Computed values

crystal & space group & case & theory & remark & result & lab value \\
\hline
hexagonal BI3 & P6_3/m & external pressure of 6 GPa & rev-vdW-DF2 & - & cell volume per atom 28.2 Å^3/atom & BI3 (P63/m) at ambient pressure: volume 38.96 Å³/atom (diffraction) \\
Mn2HgC & R-3m & - & r2SCAN & - & DOS within ~0.2 eV of EF 0.396 states/eV per atom; mean magnitude of the group velocity on the Fermi surface 4.561 10⁵ m/s; spin polarisation of the electronic states near the Fermi level -21.22 %; maximum site-projected spin moment 2.938 Bohr magnetons & - \\
VPO5 & C2/c & - & PBEsol & doubtful: two programs disagree under PBEsol & cell volume per atom 11.4 Å^3/atom & VPO5 (Pnma): volume 11.87 Å³/atom (diffraction) \\
tetragonal AuCuMn & I4mm & - & rSCAN & - & DOS within ~0.2 eV of EF 0.261 states/eV per atom; mean magnitude of the group velocity on the Fermi surface 8.828 10⁵ m/s; spin polarisation of the electronic states near the Fermi level 6.80 %; maximum site-projected spin moment 3.850 Bohr magnetons & - \\
monoclinic Si4TiWZr2 & Pm & (001) biaxial strain, ε = +2.25% & rev-vdW-DF2 & - & DOS within ~0.2 eV of EF 0.594 states/eV per atom & - \\
trigonal Sb2Te3 & P-3m1 & - & r2SCAN+D3(BJ) & - & calculated electronic band gap 0.38 eV & Sb2Te3 (tetradymite, R-3m): band gap 0.3 eV (298 K) \\
Hf2TaCo9 & R-3m & +0.75% biaxial strain in the (0001) plane & r2SCAN & - & lattice constant a 4.714 angstrom; c 23.11 angstrom; D_calc 11.97 g/cm^3; mean distance to the closest neighbouring atom 2.419 angstrom; shortest Ta–neighbor distance in the first coordination shell 2.722 angstrom; longest Ta bond length in the first coordination shell 3.165 angstrom & - \\
hexagonal AgCuNa2Te2 & P-6m2 & - & PBEsol & - & modulus of rigidity (Hill average) 15.78 GPa; modulus of elasticity (Hill average) 40.82 GPa; C11 100.2 GPa; C12 53.14 GPa; C13 14.55 GPa & - \\